Formula & Space group & System & Method & Remark & Volume [Å³ per atom] & observed \\
\hline
magnesium indium telluride (MgIn2Te4) & P-42m & - & PET-MAD-S 1.6 (machine-learned potential) & - & 36 & - \\
Ge1 Se2 & I-42d & - & DFT (LDA) & doubtful: it relaxed to a cell whose proportions differ from the given one's by over 8% & 25 & - \\
magnesium calcium sulfide (MgCaS2) & R-3m & - & DFT (r2SCAN) & - & 20 & - \\
Nb-Ag compound Nb2Ag & P4/nmm & - & DFT-PBEsol & - & 17 & - \\
Hf-Au-Sn compound Hf6AuSn & Pm-3 & - & hybrid DFT (HSE06) & - & 21 & - \\
ordered Mg0.5Zn0.5O & P4/nmm & - & rigid-ion Morse (force field) & - & 9 & - \\
hafnium tantalum nitride (HfTaN2) & P6_3/mmc & - & DFT (r2SCAN) & - & 11 & - \\
Zr3Sn & Pm-3m & - & DFT-PBEsol & - & 21 & Zr3Sn (Pm-3n): volume = 22.31 Å³/atom (diffraction) \\
copper lead arsenide (CuPb2As3) & Cc & - & hybrid DFT (HSE06) & - & 27 & - \\
Ti-Pd compound Ti3Pd5 & P4/mmm & (110)-plane biaxial strain: -1.6% & HSE12s & - & 15 & - \\
C1 N2 Ni1 & P-6m2 & at 16 GPa & DFT (r2SCAN) & - & 9 & C1 N2 Ni1 (P63/mmc) at ambient pressure: volume = 9.98 Å³/atom (293 K, diffraction) \\
zinc nitride (Zn2N) & Pnnm & - & PET-OMat-S (machine-learned potential) & - & 13 & - \\
La2BiSb & P4/mmm & - & DFT-PBEsol & - & 34 & - \\
Ag2 Ga4 Hg1 Y2 Zn1 & C222 & - & DFT (LDA) & - & 18 & - \\
scandium lithium oxide (ScLiO2) & P6_3/mmc & - & optB88-vdW & - & 13 & - \\
MnPt2Ga & Fm-3m & - & hybrid DFT (HSE06) & - & 15 & - \\